Simulation summary

r2SCAN gives cadmium orthostannate in C2/m, No. 12 (remark: without LO-TO splitting) a top optical phonon of 650 cm⁻¹.

r2SCAN predicts that EuAgSF in P4/nmm has an elastic constant C13 of 49.94 GPa, an elastic constant C33 of 90.56 GPa, an elastic constant C44 of 29.18 GPa, a largest spin moment on one atom of 6.769 μB, a Poisson's ratio (Hill average) of 0.306 and a longitudinal speed of sound in a polycrystal of 3.945 km/s.

LDA predicts that ordered Mg0.4Hg0.2Zn0.4Te in R3m, No. 160 (pressurized to 2 GPa) has a volume of 30.0 Å³ per atom.

r2SCAN gives GaAlSb2 in Pmm2 (remark: without LO-TO splitting) a top optical phonon of 331 cm⁻¹.

HSE06 predicts that ordered Mg0.2Zn0.8S0.6Te0.4 in I-4m2, No. 119 has a calculated band gap of 2.29 eV.

PBEsol gives intermetallic Ba2AgCu in R3m, No. 160 an energy of formation of -0.12 eV per atom.

SevenNet-l3i5 (machine-learned potential) gives Ag2CdSiSe3Te in Cm a volume of 28.0 Å³ per atom.

HSE12s predicts that ZrPtAl in P-62m has a calculated band gap of 0.00 eV.

HISS gives CHfNTi in I41md, No. 109 a volume of 10.8 Å³ per atom.

PET-OMat-S (machine-learned potential) gives intermetallic MoGa3 in Pm-3m, No. 221 an energy of formation of 0.14 eV per atom.

LDA gives intermetallic Sc2HfCu in P4/mmm, No. 123 (remark: without LO-TO splitting) a top optical phonon of 212 cm⁻¹.

r2SCAN gives MgLiVO4 in Cmcm (at 5 GPa) a volume of 10.2 Å³ per atom. Measurements on MgLiVO4 (Cmcm) at ambient pressure find a volume of 10.80 Å³/atom (293 K, diffraction).

PBEsol predicts that zinc metagermanate in P-1, No. 2 (remark: without LO-TO splitting) has a top optical phonon of 774 cm⁻¹.

PBEsol predicts that rubidium scandium mercury bromide (RbScHgBr6) in P312, No. 149 has an elastic constant C33 of 10.64 GPa, an elastic constant C44 of 4.74 GPa, a Poisson's ratio (Hill average) of 0.371, a longitudinal speed of sound in a polycrystal of 2.051 km/s, a transverse speed of sound in a polycrystal of 0.928 km/s and an elastic Debye temperature of 94.37 K.

AM05 gives Hf2MoSi6 in C222 an energy of formation of -0.63 eV per atom.

r2SCAN gives strontium indium aluminum telluride (SrInAlTe4) in P4/nbm, No. 125 an energy of formation of -0.97 eV per atom.